First-principles data

At the B3LYP level, ordered Hf0.5Zr0.5O2 in Pban shows a calculated electronic band gap of 6.19 eV.
According to HSE06@PBE, the LuO3Y (11-20) surface in P3m1 (thickness t = 3.6 Å) has a calculated electronic band gap of 4.27 eV.
As measured, SSeSn (alloy, P-3m1) has a band gap of 1.59 eV (nanostructure, diffuse reflectance). At the HSE06@PBE level, a two-dimensional (2D) nanosheet of SSeSn in P63mc (layer count 4) shows a calculated electronic band gap of 1.07 eV.
At the PBEsol+D3(BJ)-ATM level, a slab model of the (110) surface of BiNa3 (around 13 Å in thickness) shows a calculated electronic band gap of 0.00 eV.